Computed values

* CaTlSbI4Br2 (space group C2): DFT (PBEsol) computed band gap 2.12 eV
* LaNbSe4 (space group C2/c): M06 (remark: doubtful) computed band gap 1.11 eV
* Ba2AlTaO6 (space group Fm-3m), under 15 GPa pressure: PET-OMat-S (machine-learned potential) volume 12.1 Å³/atom
* Zr6Ti4MgAg (space group I4/mmm): PET-MAD-S 1.6 (machine-learned potential) (remark: doubtful: it relaxed to a cell whose proportions differ from the given one's by over 8%) volume 20.7 Å³/atom
* Hf2N2Se (space group Immm): r2SCAN+D3(BJ) formation energy -1.88 eV/atom
* BaAuSi2P3 (space group P21/m): r2SCAN meta-GGA formation energy -0.56 eV/atom
* Sc2SbAsO6 (space group R3m), -0.8% biaxial strain in the (10-10) plane: r2SCAN meta-GGA volume 14.5 Å³/atom
* GeS2 (space group Fdd2), +1.6% uniaxial strain along [010]: HSE12s volume 29.0 Å³/atom [experiment: unstrained GeS2 (Fdd2): volume = 24.82 Å³/atom (diffraction)]
* Si3CO8 (space group C2): SevenNet-0 (machine-learned potential) volume 14.5 Å³/atom
* wurtzite BP (space group P63mc), +0.5% biaxial strain in the (10-10) plane: r2SCAN meta-GGA volume 11.7 Å³/atom [experiment: unstrained BP (F-43m): volume = 11.68 Å³/atom (diffraction)]
* MgHg2ZnTe4 (space group P3m1): r2SCAN meta-GGA hole mass (harmonic mean over directions) 0.136 m_e
* GaAl3N4 (space group R-3m), -2% biaxial strain in the (0001) plane: MN15 computed smallest direct gap 7.845 eV [experiment: Al0.75Ga0.25N (alloy, wurtzite, P63mc): band gap = 5.25 eV (film, 300 K, deep-UV photoluminescence)]
* Na3Sr3AsSb2 (space group P-62m): DFT (PBEsol) (remark: without LO-TO splitting) highest zone-center phonon 203 cm-1
* BaTiO3 (space group Amm2), +3.38% shear, axes [100] and [001]: DFT (PBEsol) energy relative to the unstrained cell 4.475 meV/atom, shear stress 3.583 GPa
* ZrPtS3Te (space group P3m1), (0001) plane strained biaxially by -0.5%: r2SCAN+D3(BJ) lattice constant a 3.700 Å, lattice constant c 11.50 Å, density 6.212 g/cm³, mean distance to the nearest neighbour 2.538 Å, shortest distance from Pt to its first shell of neighbours 2.462 Å, longest distance from Pt to its first shell of neighbours 2.599 Å
* Sr2YScNi4Zn2 (space group C222): PET-OMat-S (machine-learned potential) formation energy -0.22 eV/atom